Computed values

HSE06 predicts that AlGaScN3 [Imm2] (+2% isotropic strain within the (001) plane) has a calculated lowest direct bandgap of 3.209 eV. PBE0 gives HfSSe [P3m1] a calculated lowest direct bandgap of 3.139 eV. HSE06@PBE gives SnAgNaPbSe4 [C2] (at a pressure of 2 GPa) a calculated lowest direct bandgap of 1.895 eV. PBEsol predicts that TiSrO3 [R3m] has a calculated lowest direct bandgap of 2.388 eV. In experiments on TiSrO3 (Pm-3m), the smallest direct gap is 3.74 eV (photoelectrolysis quantum efficiency). HSE06@PBE predicts that Y3AlO6 [Cm] (-2.4% biaxial strain in the (001) plane) has a calculated lowest direct bandgap of 5.758 eV. LDA predicts that SnSi5C6 [C2] (at a pressure of 10 GPa) has a calculated lowest direct bandgap of 1.488 eV. HSE06@PBE predicts that CdPbS2 [Cm] (under uniaxial strain of -1.5% in the [001] direction) has a calculated lowest direct bandgap of 1.940 eV. GW (G0W0 from PBE) predicts that Tl3AsSe2S [Cm] (+1.6% uniaxial strain along [001]) has a calculated lowest direct bandgap of 1.531 eV. HSE06 gives NbYO4 [P-4m2] a calculated lowest direct bandgap of 3.469 eV. Measurements on NbYO4 (C2/c) find a band gap of 4.1 eV (powder, absorption edge and luminescence excitation). WC predicts that SnHfSr3O7 [I4mm] (+2.25% isotropic strain within the (001) plane) has a calculated lowest direct bandgap of 3.249 eV. GW (G0W0 from PBE) predicts that GeSi2O6 [C222] (at a pressure of 12 GPa) has a calculated lowest direct bandgap of 7.910 eV. HSE06@PBE predicts that Al3InN4 [Pm] ((001)-plane biaxial strain: +4.5%, cell clamped out of plane) has a calculated lowest direct bandgap of 2.734 eV. r²SCAN gives Sc2AsPO8 [I-4m2] a calculated lowest direct bandgap of 4.968 eV. PBEsol predicts that GeSiO4 [I-4] (-3% biaxial strain in the (001) plane) has a calculated lowest direct bandgap of 4.736 eV. LDA gives BaCsClI2 [P4/mmm] (cell parameters taken from CsPbClI2) a calculated lowest direct bandgap of 3.783 eV. PBE0@PBE gives orthorhombic ZnSiN2 [Pna21] a calculated lowest direct bandgap of 5.908 eV.